Calculated properties

DFT (PBEsol) predicts that the (11-20) surface of RuCoNiAl6 (space group P3m1) (6.0 Å film) has a workfunction of 4.49 eV.
DFT (PBE) gives a (111)-oriented L12 Fe3Pt surface (6.4 Å slab) a net magnetization of 2.25 μ_B/atom.
DFT-LDA gives a freestanding sheet of ordered W0.5Mo0.5O3 (space group Pm, #6) (1-layer-thick film) (remark: doubtful) a conduction band minimum below the vacuum level of 7.37 eV.
SCAN gives the (001) surface of LaNbO4 (space group I41/a) (11.5 Å film) a conduction band minimum below the vacuum level of 2.87 eV.
DFT (PBEsol) predicts that a (100)-oriented slab of LaCuAl3 (around 8 angstroms thick, outermost copper swapped out for nickel) has a workfunction of 3.90 eV.
HSE06@PBE predicts that the (11-20) surface of Li2GeWO6 (space group R-3) (10.1 Å film) has a conduction band minimum below the vacuum level of 3.97 eV.
r2SCAN meta-GGA gives a (100)-oriented La2Rh2Cd surface (space group P4/mbm, #127) (11.4 Å slab) a DOS within ~0.2 eV of EF of 0.536 states/eV per atom.
r2SCAN meta-GGA gives a neutral aluminum antisite on the phosphorus site (AlP) in ordered AlAs0.25P0.75 (space group P-43m, #215) (supercell size: 32 atoms) a maximum atom-resolved spin moment of 0.185 Bohr magnetons.
TPSS gives B2 ruthenium aluminide a DOS within ~0.4 eV of EF of 0.728 states/eV per atom.
DFT-LDA gives a (101)-oriented rutile germanium oxide surface (7.2 Å slab) a surface energy γ of 1.98 J/m^2.
r2SCAN meta-GGA predicts that Ge5C (space group I-4m2, #119) has a DOS within ~0.4 eV of EF of 0.097 states/eV per atom.
DFT (PBEsol) gives a (111)-oriented Sr2CoH6 surface (space group Fm-3m, #225) (4.3 Å slab) a DOS within ~0.2 eV of EF of 0.363 states/eV per atom.
DFT (PBEsol) predicts that a neutral scandium monovacancy (VSc) in rock salt scandium arsenide (space group Fm-3m, #225) (supercell size: 32 atoms) has a DOS within ~0.4 eV of EF of 0.256 states/eV per atom.
PBE+rVV10L predicts that the (001) surface of In (space group I4/mmm) (13.9 Å film) has a DOS within ~0.2 eV of EF of 0.459 states/eV per atom.
r2SCAN meta-GGA gives a (111)-oriented slab of Ag (elemental silver) (~9 Å thick) a workfunction of 4.47 eV.
DFT (PBEsol) predicts that a (11-20)-oriented ordered Mg0.5Cd0.5Te surface (space group R3m, #160) (11.4 Å slab) has an ionization energy of 5.53 eV.
MACE-MPA-0 (machine-learned potential) gives GaAl2NP2 (space group I-4m2, #119) an E_f of -0.65 eV atom⁻¹.
DFT (PBE) predicts that Se substituting for As in InGaAsSb (space group R3m) (25% Se) has a DOS within ~0.4 eV of EF of 0.174 states/eV per atom.
revPBE predicts that a neutral carbon monovacancy (VC) (next to 6 Ti) in TiNbAlC (space group P-3m1, #164) (supercell size: 32 atoms) has a DOS within ~0.4 eV of EF of 0.440 states/eV per atom.
DFT (PBEsol) predicts that a (010)-oriented NbW surface (space group Cmmm, #65) (6.8 Å slab) has a DOS within ~0.2 eV of EF of 1.078 states/eV per atom.
r2SCAN meta-GGA predicts that K (space group Im-3m) (remark: doubtful) has a mean atomic volume of 76.4 Å³ per atom. Experimentally, it has a volume of 71.77 Å³/atom (66 K, diffraction).
HSE06@PBE predicts that a (001) slab of InSe (indium monoselenide) (space group Pnnm, #58) (4.1 Å slab) has a conduction band minimum below the vacuum level of 3.90 eV. In experiments on InSe (layered, R3m), the electron affinity is 4.45 eV (few layers).
vdW-DF-cx predicts that phosphorus replacing selenium (PSe) (next to 3 Hf) in ordered Hf0.5Zr0.5SSe (space group P3m1, #156) (substitution level 1/8) (remark: doubtful) has a total magnetization of the cell of 0.029 Bohr magnetons and a maximum atom-resolved spin moment of 0.010 Bohr magnetons.
DFT (PBEsol) gives a neutral nitrogen monovacancy (VN) (site 1 of 2) in beta-germanium(IV) nitride (supercell size: 28 atoms) (remark: doubtful) a total magnetization of the cell of 0.407 Bohr magnetons and a maximum atom-resolved spin moment of 0.020 Bohr magnetons.
vdW-DF2 predicts that TiCoNi2Al2 (space group P3m1, #156) has a DOS within ~0.2 eV of EF of 0.800 states/eV per atom.
DFT (PBEsol) gives silver replacing copper (AgCu) in beta-CuPd (substitution level 1/16) an energy of substitution of 0.50 eV.
DFT-LDA predicts that ordered Ta0.75Nb0.25P (space group C2, #5) (remark: doubtful: it includes the strain energy of another functional's geometry) has an enthalpy of mixing ΔH_mix from the I41md end members NbP and TaP of -1.239 meV per atom.
r2SCAN meta-GGA predicts that a (101)-oriented TiV4Si3 surface (space group I4/mcm, #140) (6.3 Å slab) has a workfunction of 4.07 eV.
DFT (PBEsol) gives Br substituting for S (site 2 of 4) in Mo3VS8 (space group P-6m2) (12.5% Br) (remark: doubtful) a DOS within ~0.4 eV of EF of 0.098 states/eV per atom.
vdW-DF2 predicts that neutral interstitial germanium (Ge_i) in ordered Si0.5Ge0.5 (space group Pm, #6) (Si-rich environment, 32 atoms per supercell) (remark: doubtful: it includes the strain energy of another functional's geometry) has an E_f of 4.41 eV.
DFT (PBE) gives W4Ni3 (space group Fmm2, #42) a cell parameter a of 3.381 Å, a b of 4.141 Å and a lattice constant c of 27.94 Å.
DFT (PBEsol) gives a (11-20)-oriented ZrCrCN surface (space group P3m1, #156) (4.5 Å slab) a DOS within ~0.2 eV of EF of 0.603 states/eV per atom, a spin polarization P close to the Fermi level of 18.11 % and a maximum atom-resolved spin moment of 1.353 Bohr magnetons.